formula & space group & case & expt. & functional & remark & result \\
\hline
SrSnSe2 & R-3m & - & - & LDA & - & volume 27.7 Å3/atom \\
KZn2BO3Cl2 & R32 & (0001) in-plane biaxial strain of +0.75% & - & PBE0 & - & volume 21.2 Å3/atom \\
Ga5N4As & Imm2 & - & - & r2SCAN & - & mean density of states in a window of roughly ±0.2 eV centred on EF 0.049 states/eV per atom \\
PtHgF6 & R-3 & - & - & r2SCAN & - & CBM effective mass 1.90 m_0 \\
Xe (xenon) & P63/mmc & 3 GPa & - & r2SCAN+D3(BJ) & - & softest optical mode frequency at q = 0 (negative if unstable) 39.33 cm⁻¹ \\
Hf2ZrWN4 & Pmm2 & - & - & LDA & doubtful: it includes the strain energy of another functional's geometry & ΔHf -1.69 eV/atom \\
HfTi3C4 & Cmmm & - & - & HISS & - & mean density of states in a window of roughly ±0.2 eV centred on EF 0.083 states/eV per atom \\
Pt3Al & Fm-3m & - & - & EAM (force field) & - & volume 15.5 Å3/atom \\
Ca2NiPtGa & Imm2 & - & - & r2SCAN & - & softest optical mode frequency at q = 0 (negative if unstable) 101.4 cm⁻¹ \\
MgCd3Rh4Ge2 & Cm & - & - & PBEsol & - & calculated energy gap 0.00 eV \\
Bi3SbS4Br4 & P1 & (100) in-plane biaxial strain of +1.2% & - & HSE06+D3(BJ) & - & calculated minimum direct band gap 2.383 eV; energy relative to the unstrained structure 1.382 meV atom⁻¹; mean biaxial stress (tension positive) 0.682 GPa \\
Mg3BN3 (magnesium boronitride) & P4/mmm & -2.4% [001] uniaxial strain & unstrained Mg3BN3 (P63/mmc): volume 12.46 Å³/atom (diffraction) & r2SCAN & - & volume 10.5 Å3/atom \\